DFT results

- Mn2FeIr2CoAlGa [Pmm2], 1 + 1 superlattice: hybrid DFT (HSE06) average volume per atom 14 Å3/atom
- Rb2Pt3Se4 [Fmmm]: optB88-vdW average volume per atom 27 Å3/atom
- orthorhombic AgAu [No. 57], periodic 2/2 multilayer: DFT (r2SCAN) average volume per atom 17 Å3/atom
- cubic Br$_6$Rb$_2$Zr [No. 225]: DFT (r2SCAN) average volume per atom 35 Å3/atom
- β-Cu$_3$Ti: PET-MAD-S 1.6 (machine-learned potential) average volume per atom 13 Å3/atom
- bcc gold: rSCAN average volume per atom 18 Å3/atom [experiment: Au (Fm-3m): volume = 16.96 Å³/atom (diffraction)]
- D019 Ir$_3$W: DFT (r2SCAN) average volume per atom 15 Å3/atom [experiment: volume = 14.35 Å³/atom (diffraction)]
- Cs2BiSbS4 [P3m1], 3 + 3 superlattice: PET-OMAD-S (machine-learned potential) average volume per atom 29 Å3/atom
- tetragonal MoRh$_2$Ta [No. 123], periodic 2/2 multilayer: DFT (PBEsol) average volume per atom 15 Å3/atom
- TaNb3Ni4 [I4mm]: hybrid DFT (HSE06) average volume per atom 14 Å3/atom
- tetragonal Cu$_3$NiPt$_4$ [No. 123]: SevenNet-0 (machine-learned potential) average volume per atom 14 Å3/atom
- tetragonal AsNbSi [No. 129]: DFT (r2SCAN) average volume per atom 16 Å3/atom [experiment: volume = 16.04 Å³/atom (diffraction)]
- tetragonal Al$_2$CuRu [No. 123], periodic 3/3 multilayer: PET-OMat-S (machine-learned potential) average volume per atom 13 Å3/atom
- rhombohedral Ca$_4$CdPbSn [No. 160], periodic 1/1 multilayer: DFT (PBEsol) average volume per atom 31 Å3/atom
- Pd2AlSn [Pmc21], 1 + 1 superlattice: DFT (PBEsol) average volume per atom 17 Å3/atom
- Mg3ZnSe2S2 [Pm], 2 + 2 superlattice: PET-MAD-S 1.6 (machine-learned potential) average volume per atom 24 Å3/atom
- rock-salt ZrC [Fm-3m]: DFT (r2SCAN) average volume per atom 13 Å3/atom [experiment: volume = 12.98 Å³/atom (298 K, diffraction)]
- NaSbSe2 [R-3m]: BEEF-vdW average volume per atom 27 Å3/atom
- hexagonal AuIn$_2$ [No. 194]: PET-OMAD-S (machine-learned potential) average volume per atom 22 Å3/atom [experiment: AuIn2 (Fm-3m): volume = 22.91 Å³/atom (diffraction)]
- Pt2TeSeS2 [P3m1], 1 + 1 superlattice: rev-vdW-DF2 average volume per atom 20 Å3/atom
- trigonal PdRu [No. 164], periodic 4/4 multilayer: N12 average volume per atom 14 Å3/atom
- zircon dysprosium vanadate: DFT (PBEsol) average volume per atom 13 Å3/atom [experiment: volume = 13.34 Å³/atom (diffraction)]
- tetragonal Ge$_2$Mn$_2$Mo$_2$TaV [No. 115], periodic 2/2 multilayer: DFT (PBEsol) average volume per atom 14 Å3/atom
- hexagonal BaGeHg [No. 194]: DFT (PBEsol) average volume per atom 30 Å3/atom
- orthorhombic PtSnZr$_2$ [No. 38], periodic 1/1 multilayer: MACE-MPA-0 (machine-learned potential) average volume per atom 21 Å3/atom
- orthorhombic CdCo$_2$CuFe$_2$GaNi [No. 25], periodic 1/1 multilayer: SevenNet-l3i5 (machine-learned potential) average volume per atom 13 Å3/atom
- monoclinic Br$_2$Cs$_2$F$_4$Hf [No. 12]: hybrid DFT (HSE06) (remark: doubtful: it relaxed to a cell whose proportions differ from the given one's by over 8%) average volume per atom 30 Å3/atom
- trigonal ordered Ta$_{0.5}$Nb$_{0.5}$S$_2$ [No. 164], periodic 4/4 multilayer: HSE06+D3(BJ) average volume per atom 18 Å3/atom
- Ca2Ni3CuSiGe [P3m1], 2 + 2 superlattice: DFT (PBEsol) average volume per atom 17 Å3/atom
- monoclinic InScSeTe [No. 6], periodic 2/2 multilayer: DFT (r2SCAN) average volume per atom 31 Å3/atom
- tetragonal Hf$_2$Zn [No. 139]: DFT (PBEsol) average volume per atom 19 Å3/atom
- tetragonal O$_2$SiSnSr$_6$ [No. 123], periodic 2/2 multilayer: PBEsol0 average volume per atom 26 Å3/atom